First-principles data

HgO₂Rb₂ [I4/mmm], Ga_Hg defect, on 1 of 9 sublattice sites
functional: DFT (PBEsol)
net spin moment of the cell: 1 μB
largest spin moment on one atom: 0.122 μB

Ni5Sn3 [Cmmm]
functional: hybrid DFT (HSE06)
volume: 14.0 Å³/atom

CdSb₄Sn₂Zn [I4̄]
functional: PET-MAD-S 1.6 (machine-learned potential)
transverse speed of sound in a polycrystal: 1.912 km/s
elastic Debye temperature: 197.7 K

AgGaSeTe [I2₁2₁2₁], Zn_Ga defect, on 1 of 8 sublattice sites
functional: hybrid DFT (HSE06)
calculated widest gap near the Fermi level: 1.220 eV
calculated gap between filled and empty levels: 0.000 eV

C₂FeU [P4/nmm], Lu_U defect, on 1 of 8 sublattice sites
functional: v2-sregTM
density of states within about 0.4 eV of the Fermi level: 1.000 states/eV per atom

Sc8As2SeS5 [Immm]
functional: PET-OMAD-S (machine-learned potential)
energy of formation: -1.85 eV/atom

GaInSSe [P2/m], Pb_In defect, on 1 of 8 sublattice sites
functional: WC
remark: doubtful: it includes the strain energy of another functional's geometry
substitution energy: 0.94 eV

BiNaSr [P6̄2m]
functional: DFT (PBEsol)
shear modulus (Hill average): 20.62 GPa
Young's modulus (Hill average): 49.69 GPa
elastic constant C11: 50.32 GPa
elastic constant C12: 12.97 GPa
elastic constant C13: 16.80 GPa

CrN [I4/m], (100) facet, t_film = 11.2 Å
functional: SOGGA
remark: doubtful: it includes the strain energy of another functional's geometry
surface energy: 1.56 J/m2

beta-HgS [F-43m], Pb substituting for Hg, 1 in 16
functional: HISS
calculated widest gap near the Fermi level: 1.073 eV
calculated gap between filled and empty levels: 1.073 eV
measured: HgS (F-43m): optical gap 0.54 eV (film, absorption edge from transmission and reflection)

CoSi₂Y₂ [C2/m], (010) facet, t_film = 8.2 Å
functional: DFT (PBEsol)
work function: 3.73 eV

In4HgTe3 [P2/c], (110) surface, 11.1 Å film
functional: DFT (r2SCAN)
surface energy: 0.28 J/m2

As₃Cd₂KZn₂ [R3̄m], (112̄0) facet, t_film = 10.5 Å
functional: DFT (PBEsol)
surface energy: 0.47 J/m2

AgCr4MnSe8 [I-4m2], S substituting for Se (next to 3 Cr and 1 Mn), 1 in 16
functional: hybrid DFT (HSE06)
remark: doubtful: it includes the strain energy of another functional's geometry
substitution energy: -0.19 eV

CaWO4 [I41/amd], Nb substituting for W, 1 in 6
functional: hybrid DFT (HSE06)
substitution energy: 1.78 eV

Al₄CaNi₂Sc [Amm2], Cd_Ca defect, on 1 of 4 sublattice sites
functional: hybrid DFT (HSE06)
density of states within about 0.4 eV of the Fermi level: 0.363 states/eV per atom

CrMo₂W [F4̄3m], (110) facet, t_film = 8.7 Å
functional: DFT (r2SCAN)
remark: doubtful
largest spin moment on one atom: 2.742 μB

CaF₆W [Fm3̄m], (110) facet, t_film = 8.9 Å
functional: TM
work function: 3.15 eV

Ag3PS4 [Pmn21], Si substituting for S (site 2 of 3), 1 in 16
functional: DFT-LDA
remark: doubtful: it includes the strain energy of another functional's geometry
substitution energy: 1.84 eV

Ga₄Ir₂Sc [R3̄m], neutral Ir_Ga defect (10-fold site), 49 atoms/cell
functional: DFT (r2SCAN)
mean outward shift of the defect site's first shell of neighbours: -0.025 Å
largest shift of a host atom: 0.124 Å

AgF₄Li₃ [Pm3̄m]
functional: DFT (r2SCAN)
volume: 11.3 Å³/atom

B19 MoRh, (001) facet, t_film = 19.1 Å
functional: hybrid DFT (HSE06)
density of states within about 0.2 eV of the Fermi level: 0.682 states/eV per atom

CsFrKNbO₄ [I4̄]
functional: mBJ
mean electron mass: 0.63 m_e

S₂Se₆TaW₃ [Pmm2], neutral v_Se defect (site 1 of 3), relative to the pure elements, supercell of 24 atoms
functional: DFT (r2SCAN)
remark: doubtful: it includes the strain energy of another functional's geometry
defect formation energy: 3.16 eV

chalcopyrite N₂SnZn, (110) facet, t_film = 10.0 Å
functional: DFT (r2SCAN)
electron affinity: 4.90 eV

Al₇As₂Sb₅ [R3m], Ge_Al defect (site 3 of 7), on 1 of 21 sublattice sites
functional: hybrid DFT (HSE06)
remark: doubtful
net spin moment of the cell: 0.500 μB
largest spin moment on one atom: 0.057 μB

fcc Al, Ta_Al defect, x_Ta = 6.25%
functional: DFT (PBEsol)
density of states within about 0.4 eV of the Fermi level: 0.455 states/eV per atom

InPd₅Sc₆ [C2/m], neutral v_Pd defect (site 1 of 3), relative to the pure elements, supercell of 24 atoms
functional: r²SCAN+SOC
remark: doubtful: it includes the strain energy of another functional's geometry
defect formation energy: 2.24 eV

Ba₅O₁₄V₅ [P3̄m1], Ti_V defect (site 2 of 3), on 1 of 5 sublattice sites
functional: MGGAC
density of states within about 0.4 eV of the Fermi level: 0.263 states/eV per atom
spin polarisation near the Fermi level: 97.70 %
net spin moment of the cell: 6.013 μB
largest spin moment on one atom: 2.029 μB

Ti3Ni3GeSi2 [P-62m], (10-10) surface, 15.8 Å film
functional: DFT (r2SCAN)
density of states within about 0.2 eV of the Fermi level: 0.636 states/eV per atom

Br₂PtSe₂ [C2/m], isolated sheet, 2L
functional: r²SCAN+rVV10
ionization energy: 6.27 eV

Y3IrAl3SnGe [P3], neutral Ir-on-Al antisite, 27-atom cell, from the pure elements
functional: hybrid DFT (HSE06)
remark: doubtful: it includes the strain energy of another functional's geometry
defect formation energy: 0.17 eV